DFT results

[PBEsol] ordered RbIn0.5Ga0.5Se2 in No. 121: theoretical smallest direct gap = 1.909 eV
[HSE06@PBE] SrAs2O6 in P-31m: theoretical smallest direct gap = 5.564 eV
[HSE06@PBE] ordered In0.5GaAl0.5O3 in No. 146, +2.4% biaxial strain in (0001), no Poisson relaxation: theoretical smallest direct gap = 3.915 eV
[optB88-vdW] Al5AgS8 in No. 216: theoretical smallest direct gap = 1.399 eV
[HSEsol] SnTi3O8 in No. 12, (001) in-plane biaxial strain of +2.4%: theoretical smallest direct gap = 3.179 eV
[HSE06] SnSSe in No. 186: theoretical smallest direct gap = 1.552 eV
[PBEsol] Ca2SiO4 in No. 14, under uniaxial strain of -3% in the [100] direction: theoretical smallest direct gap = 4.811 eV
[GW (G0W0@PBE)] ordered Ge0.125Si0.875 in No. 121: theoretical smallest direct gap = 1.155 eV
[HSE06@PBE] ordered Mg0.8Zn0.2O in No. 87: theoretical smallest direct gap = 5.638 eV
[WC] B1 PbTe: theoretical smallest direct gap = 0.741 eV [measured: smallest direct gap 0.32 eV (rocksalt, 300 K, direct)]
[PW91] BaCaTi2O6 in P4mm: theoretical smallest direct gap = 2.344 eV
[GW (G0W0@PBE)] HfSiO4 in No. 119, (001) in-plane biaxial strain of +0.75%: theoretical smallest direct gap = 6.279 eV
[PBEsol+D3(BJ)] Zn2CaS2Se in No. 156: theoretical smallest direct gap = 1.687 eV
[HSE06@PBE] SiGe in Pm, +1.6% uniaxial strain along [010]: theoretical smallest direct gap = 0.683 eV
[HSE06@PBE] Na3As-type Na3Sb: theoretical smallest direct gap = 1.032 eV [measured: band gap 1.1 eV (hexagonal, Na3As type, n-type)]
[PBE+D3(BJ)] t-Te: theoretical smallest direct gap = 0.202 eV [measured: band gap 0.33 eV]